crystal	symmetry	system	measured	functional	remark	result
CaCdCl4	C2/m	sheet, 1L nanosheet	-	PBE+D3	-	EA 3.75 eV
beta-N4Si3	-	(0001)-oriented surface, 7.3 Å slab	bulk N4Si3 (cubic spinel, Fd-3m): band gap = 4.8 eV (powder, soft X-ray absorption and emission spectroscopy)	RPBE	-	computed minimum vertical band gap 1.859 eV
C15 Cr2Nb	-	neutral Nb vacancy, supercell of 24 atoms	-	PBE	doubtful	density of electronic states g(E) within roughly 0.4 eV on either side of the Fermi level 0.942 states/eV per atom
ordered Si0.5Sn0.5	Pmm2	(100)-oriented surface, H-capped slab of thickness 6.4 Å	-	LDA	-	EA 3.43 eV
rock-salt SbSc	-	-	-	PBEsol	-	density of electronic states g(E) within roughly 0.4 eV on either side of the Fermi level 0.211 states/eV per atom
HfZr2NbN4	P-6m2	-	-	MACE-MPA-0 (machine-learned potential)	without LO-TO splitting	highest-frequency Γ mode without LO–TO splitting 616 1/cm
AlGa3In2Sb6	Cm	-	-	MACE-MPA-0 (machine-learned potential)	doubtful: the cell and its end members may not have kept one structure	enthalpy of mixing ΔH_mix from the Cm end members GaAlSb2 and GaInSb2 5.114 meV/atom
CHf2N3Ti2	R-3m	(11-20)-oriented surface, 4.7 Å slab	-	optB88-vdW	-	vacuum work function 3.75 eV
CrSn2	P6_422	(0001)-oriented surface, 5.0 Å slab	-	LDA	-	density of electronic states g(E) within roughly 0.2 eV on either side of the Fermi level 0.797 states/eV per atom; DOS spin polarization near EF -3.71 %; maximum local spin moment 3.402 μ_B
Td-Te2W	-	sheet, 3L	-	PBE+D3(BJ)	-	average nearest-neighbor distance 2.747 angstrom; vertical distance between the top and bottom atoms 17.88 angstrom; average spacing between neighboring layers 6.848 angstrom
byströmite (MgO6Sb2)	-	(100)-oriented surface, 7.0 Å slab	-	PBE	-	ionization potential (IP) 8.17 eV
SrCuSb	P63/mmc	(11-20) surface, 4.5 Å film	-	WC	-	EA 2.40 eV
GaInSeTe	P3m1	sheet, 1L nanosheet	-	PBE+D3(BJ)	-	electron effective mass m* 0.15 m_0
ordered Ga0.5Al0.5N	Pmn2_1	(100)-oriented surface, 9.4 Å slab	-	PBE+D3	-	ionization potential (IP) 5.78 eV
RuTi	R-3m	-	-	WC	-	density of electronic states g(E) within roughly 0.4 eV on either side of the Fermi level 0.282 states/eV per atom
ordered Zr0.5Ti0.5O2	Pmc2_1	(110)-oriented surface, 7.2 Å slab	-	PBE	-	average nearest-neighbor distance 1.884 angstrom; separation of the film's two opposite outermost atomic planes 5.902 angstrom; shortest interatomic contact 1.796 angstrom